Simulation summary

* Fe-Pt compound Fe₃Pt₇ in P4/mmm: r2SCAN average volume per atom 14.5 Å^3/atom
* Mg₁₆Zr₃₂CN₁₆ in R3m, no spin: r2SCAN average volume per atom 17.8 Å^3/atom
* Hf₅B₆ (hafnium boride) in Cmmm: r2SCAN average volume per atom 12.1 Å^3/atom
* Ta-Mo-Os compound Ta₃Mo₂Os in Cmmm: r2SCAN average volume per atom 16.4 Å^3/atom
* Ca₂Zn₂As₃ (calcium zinc arsenide) in C2/m: r2SCAN average volume per atom 21.7 Å^3/atom
* ordered HgI₁.₇₅Br₀.₂₅ in P1̄: r²SCAN+rVV10 average volume per atom 39.4 Å^3/atom
* garnet-type Ca₃Ga₂Ge₃O₁₂: r2SCAN average volume per atom 11.5 Å^3/atom; vs lab value: volume 11.51 Å³/atom (300 K, diffraction)
* Th₂C (thorium carbide) in R3̄m: vdW-DF3-opt2 average volume per atom 24.0 Å^3/atom
* Si₂₈C₃P in I4̄3m: B3LYP average volume per atom 18.3 Å^3/atom
* K₂Pt₃SnSe₆ (potassium platinum tin selenide) in R3̄m: r²SCAN+rVV10 average volume per atom 25.6 Å^3/atom
* SrYO (strontium yttrium oxide) in C2/m: r²SCAN+rVV10 average volume per atom 32.4 Å^3/atom
* CaFe₂I₈ (calcium iron iodide) in P3̄m1: r2SCAN average volume per atom 42.3 Å^3/atom
* zinc-blende magnesium telluride: r2SCAN average volume per atom 33.8 Å^3/atom; vs lab value: MgTe (P63mc): volume 33.00 Å³/atom (diffraction)
* Ca11Al14O32 in C2: r2SCAN average volume per atom 15.1 Å^3/atom
* LuW₇S₁₆ (lutetium tungsten sulfide) in R3m: HSE06+D3 average volume per atom 17.3 Å^3/atom
* ordered GaSb₀.₂₅P₀.₇₅ in Amm2: r²SCAN+rVV10 average volume per atom 22.1 Å^3/atom
* Ca-Pt-Al compound Ca₃Pt₂Al₃ in Cmcm: r2SCAN average volume per atom 22.6 Å^3/atom
* Nd-Au-Al compound NdAu₂Al₂ in P4/nmm: r2SCAN average volume per atom 20.2 Å^3/atom
* Zr5TiN6 in Cmcm: r2SCAN average volume per atom 11.7 Å^3/atom
* PbSi7 in P-43m: PBEsol average volume per atom 21.9 Å^3/atom
* Y-Rh-Ga compound Y₂RhGa₃ in Cm: r²SCAN+rVV10 average volume per atom 19.4 Å^3/atom
* TlCe₂O₂ (thallium cerium oxide) in I4/mmm: r²SCAN+rVV10 average volume per atom 21.4 Å^3/atom
* AlBO3 in Cc: r2SCAN average volume per atom 11.4 Å^3/atom; vs lab value: AlBO3 (R-3c): volume 7.91 Å³/atom (diffraction)
* Cu₂₄Ta₈TeSe₃₁ in R3m: r²SCANh average volume per atom 23.1 Å^3/atom